Computed values

Calculations on AlAs2In2Sb (P-3m1, No. 164) (-1% biaxial strain in the (0001) plane) with r2SCAN yield a computed band gap of 0.00 eV.

Calculations on HfSn2TiS8 (C2/m) (+3.6% biaxial strain in the (001) plane, other dimensions held) with PBEsol yield a computed band gap of 0.00 eV.

Calculations on SrCF (C2/m) (-3% biaxial strain in the (001) plane) with evGW0@r2SCAN yield a computed band gap of 6.77 eV.

Calculations on AgCu3Al6 (P3m1) with PBEsol yield a computed band gap of 0.00 eV.

Calculations on O12Sc6Te (R-3, No. 148) with SOGGA11-X yield a computed band gap of 7.77 eV.

With HSE06, we obtain for AsPSnZn (I2_12_12_1, No. 24) (+1.2% uniaxial strain along [100]) a computed band gap of 1.13 eV.

Calculations on AlBi3Cd3Ga2Te3 (Cm, No. 8) (Cm order with 67% unlike pairs) with LDA yield a computed band gap of 0.00 eV.

Calculations on HfPtTe4 (P2/m) (on the lattice of TiPtTe4) with HSE06+D3(BJ) yield a computed band gap of 0.00 eV.

Calculations on Pb4SSe5 (C2/m, No. 12) with r2SCAN (remark: doubtful: it relaxed to a cell whose proportions differ from the given one's by over 8%) yield a computed band gap of 0.00 eV.

Calculations on Al4MnNi5 (P4/mmm, No. 123) with r2SCAN yield a computed band gap of 0.00 eV.

Calculations on Ca3ScAu4 (P4/mmm) (-4.5% biaxial strain in the (001) plane) with HSE06 yield a computed band gap of 0.00 eV.

Calculations on N3W2Zr2 (C2/m, No. 12) (-0.8% uniaxial strain along [100]) with HISS yield a computed band gap of 0.00 eV.

With vdW-DF3-opt2, we obtain for C8H7Cl4N2O2 (P21/m) (at 1.5 GPa) a computed band gap of 0.00 eV.

Calculations on NiAg5In4 (C2/m) (+2.4% biaxial strain in the (001) plane) with HSE06 yield a computed band gap of 0.00 eV.

With rev-vdW-DF2, we obtain for NbSnS3Se (Pm) a computed band gap of 0.00 eV.

With HSE06, we obtain for MgPb5Se3Te3 (P3m1, No. 156) (-1.5% biaxial strain in the (11-20) plane) a computed band gap of 0.75 eV.

Calculations on F3TlYb (Pm-3m, No. 221) with DSH (remark: 4f levels left out) yield a computed band gap of 7.18 eV.

Calculations on Cd2Mg4S5Se (P3m1) with PBEsol yield a computed band gap of 1.26 eV.

Calculations on CaZrN2 (R-3m) with LDA yield a computed band gap of 0.28 eV.

Calculations on Nb2O5 (Pbam, No. 55) with r2SCAN0 yield a computed band gap of 5.07 eV. In the lab, Nb2O5 (phase not stated) shows a band gap of 3.4 eV (approximate).

Calculations on Ba3O9W2 (R-3m, No. 166) with r2SCAN yield a computed band gap of 3.11 eV.

With HSE06, we obtain for PTa (I4_1md, No. 109) (-0.8% uniaxial strain along [110]) a computed band gap of 0.00 eV. In experiments on unstrained PTa (I41md), the band gap is 0 eV (metallic, no gap).

Calculations on Sr3V2O8 (R-3m) (+2% biaxial strain in the (10-10) plane, other dimensions held) with HSE06 yield a computed band gap of 5.31 eV. In experiments on unstrained Sr3V2O8 (R-3m), the optical gap is 3.75 eV (powder, diffuse reflectance edge).

With PBEsol+DMFT, we obtain for isoferroplatinum (FePt3) (+1.6% biaxial strain in the (001) plane) (remark: not the ground state) a computed band gap of 0.00 eV.

With PBEsol+SOC, we obtain for NiRhTe (F-43m) a computed band gap of 0.00 eV.

Calculations on Ag2AuSn4 (C2/m, No. 12) (+1.5% biaxial strain in the (001) plane) with HSE12s yield a computed band gap of 0.00 eV.

With r2SCAN, we obtain for Cr2P (Fm-3m, No. 225) a computed band gap of 0.00 eV.

With DD-r2SCANH, we obtain for antipolar orthorhombic HfO2 a computed band gap of 6.57 eV. In experiments on HfO2 (monoclinic, P21/c), the band gap is 5.7 eV.

With PBEsol+DMFT, we obtain for Co4Fe4Pt (I4/mmm, No. 139) a computed band gap of 0.00 eV.

Calculations on Na2WF6 (Immm) (on the lattice of Na2UF6) with r2SCAN yield a computed band gap of 0.00 eV.

With HSE06@PBE, we obtain for BeSiN2 (P3m1) a computed band gap of 4.29 eV.

Calculations on Al3As4B (Cm, No. 8) with r2SCAN yield a computed band gap of 1.07 eV.